Compound  Symmetry  System  Functional  Remark  Result  experimental value
zinc-blende GeC  F-43m  neutral C vacancy, 32-atom cell  mBJ  doubtful  net spin magnetic moment per cell 2 Bohr magnetons  -
FeCo₂Ni₃  #99  (110) surface plane, 6.9 Å slab  DFT (r2SCAN)  -  net magnetic moment μ 1.47 Bohr magnetons per atom  -
TiSi3C4  P3m1  (11-20) surface, 6.3 Å film  DFT-LDA  doubtful: it includes the strain energy of another functional's geometry  surface energy γ 2.50 J m-2  -
FeB-type titanium monosilicide  #62  (100) surface plane, 6.5 Å slab  r²SCAN+rVV10  doubtful: the gap is so narrow that the bands may be crossed or inverted  calculated smallest valence-to-conduction band gap at the same k-point 0.143 eV  -
anatase HfO2  I41/amd  (001) surface, 7.9 Å film  DFT (PBE)  -  mean nearest-neighbour distance 2.068 angstrom; z_max − z_min of the slab's atomic positions 6.297 angstrom; smallest interatomic separation 2.061 angstrom  -
NbW₃S₄Se₄  #6  neutral antisite sulfur on the tungsten sublattice (site 1 of 3), 24 atoms/cell  PBE+D3(BJ)  -  mean outward NN displacement Δr around the defect 0.045 angstrom; maximum host-atom displacement 0.160 angstrom  -
RhCo₄  #87  (110) surface plane, 11.9 Å slab  DFT (PBEsol)  doubtful  D(E) averaged from about 0.2 eV below to about 0.2 eV above EF 1.338 states/eV per atom  -
magnesium germanium nitride  #156  (112̄0) surface plane, 9.7 Å slab  hybrid DFT (HSE06)  -  calculated E_gap 1.90 eV  MgGeN2 (Pna21): band gap 4.28 eV (film, optical transmittance)
MgHgZnS₃  #156  -  DFT (PBEsol)  -  formation energy per atom -0.77 eV atom⁻¹  -
YVAs4  Pmn21  (100) surface, 7.1 Å film  PET-OMat-S (machine-learned potential)  -  surface energy γ 0.64 J m-2  -
Ta2Si  I4/mcm  -  DFT-LDA  -  mean atomic volume 15.5 Å³ per atom  -
WO3  P-421m  neutral W vacancy, 32-atom cell  HSE06@PBE  -  calculated HOMO-LUMO energy gap ΔEHL 1.800 eV  -